1. Heusler LiAg2In: optB88-vdW formation enthalpy -0.22 eV per atom
2. Ba2Mn2Bi2O in P63/mmc: PBE (remark: not the ground state) DOS within ~0.4 eV of EF 0.406 states/eV per atom, near-EF spin polarization -27.68 %, max. atomic spin moment ms 4.093 μ_B
3. 21R-SiC: MACE-MPA-0 (machine-learned potential) average volume per atom 10.6 Å3/atom [measured: SiC (P3m1): volume = 10.34 Å³/atom (diffraction)]
4. simple cubic Bi in Pm-3m, at 0.5 GPa: PBE lattice parameter a 3.266 angstrom, density 9.964 g/cm^3, nearest-neighbor distance averaged over all atoms 3.266 angstrom, average nearest-neighbor distance at the 6-coordinate Bi site 3.266 angstrom [measured: Bi (rhombohedral A7, R-3m) at ambient pressure: density = 9.803 g/cm³ (298 K)]
5. tetragonal HfFeCo3Ni3 in P4mm: PET-OMat-S (machine-learned potential) lowest zone-center optical phonon frequency (negative if imaginary) 117.3 cm^-1
6. rhombohedral SrZrO3 in R3m: GW (G0W0@PBE) computed lowest direct band-gap energy E_dir 5.439 eV
7. orthorhombic Li4GeO4 in Cmcm: PBEsol density 3.167 g/cm^3, nearest-neighbor distance averaged over all atoms 1.845 angstrom, lattice parameter a 7.782 angstrom, lattice parameter b 7.328 angstrom, c-axis length 6.045 angstrom, average nearest-neighbor distance at the 4-coordinate Ge site 1.775 angstrom [measured: a = 7.76, b = 7.36, c = 6.05 Å (diffraction, on the paper's own axes)]
8. orthorhombic ordered Sn0.5Si0.5O2 in Pmn2_1: SCAN average volume per atom 9.8 Å3/atom
9. monoclinic CoPdSi2 in P2_1, +2.4% uniaxial strain along [100]: PBEsol lattice parameter a 4.711 angstrom, lattice parameter b 4.583 angstrom, c-axis length 4.569 angstrom, density 7.462 g/cm^3, nearest-neighbor distance averaged over all atoms 2.378 angstrom, shortest Co–X distance (X in the first shell) 2.348 angstrom
10. trigonal ZrHf2C3 in P-3m1, on the lattice of ZrTa2C3: LDA DOS within ~0.2 eV of EF 0.138 states/eV per atom
11. TiWN in P31m, +1.2% biaxial strain in the (0001) plane: PBE DOS within ~0.2 eV of EF 0.442 states/eV per atom, energy relative to the unstrained structure 4.977 meV atom⁻¹, avg. in-plane stress (+ = tension) 5.648 GPa
12. L12 TiPd3 in Pm-3m: PBE (remark: doubtful) DOS within ~0.2 eV of EF 0.357 states/eV per atom
13. rhombohedral ordered In0.5Al0.5Sb in R3m: RPBE formation enthalpy -0.15 eV per atom
14. trigonal TaSi3C2Ge2 in P3m1: r²SCAN average volume per atom 16.0 Å3/atom
15. RbKNb2O6 in P4/mmm: SevenNet-l3i5 (machine-learned potential) lowest zone-center optical phonon frequency (negative if imaginary) -240.9 cm^-1
16. orthorhombic RuCoNiSi6 in Imm2, +3% shear strain between [100] and [001]: LDA DOS within ~0.2 eV of EF 0.340 states/eV per atom, energy relative to the unstrained structure 1.516 meV atom⁻¹, shear stress τ 1.189 GPa
17. FeB-type TiB, +4.5% shear strain between [100] and [001]: PBE nearest-neighbor distance averaged over all atoms 2.075 angstrom, shortest B–X distance (X in the first shell) 1.808 angstrom, d_max from B to its first coordination shell 1.813 angstrom
18. CsCaH3 in Pm-3m, +2% biaxial strain in the (111) plane: r²SCAN+D4 (remark: without LO-TO splitting) highest-frequency Γ mode without LO–TO splitting 978 cm^-1
19. orthorhombic TiMoSi4 in Amm2, +1.2% biaxial strain in the (100) plane: SCAN DOS within ~0.2 eV of EF 0.526 states/eV per atom
20. Sn2Ge2SSe3, sheet: rVV10 (remark: doubtful) ionization energy 4.21 eV
21. orthorhombic InB7N8 in Cmm2, at 4 GPa: rev-vdW-DF2 average volume per atom 9.0 Å3/atom
22. hexagonal Cs2S in P6_3/mmc: PET-MAD-S 1.6 (machine-learned potential) elastic stiffness constant C44 10.70 GPa
23. ordered Sn0.5Ge0.5Sb2Te4, sheet: PBEsol (remark: doubtful) ionization energy 4.91 eV
24. trigonal Ta3Nb3CN2 in P3m1: MACE-MPA-0 (machine-learned potential) (remark: without LO-TO splitting) highest-frequency Γ mode without LO–TO splitting 566 cm^-1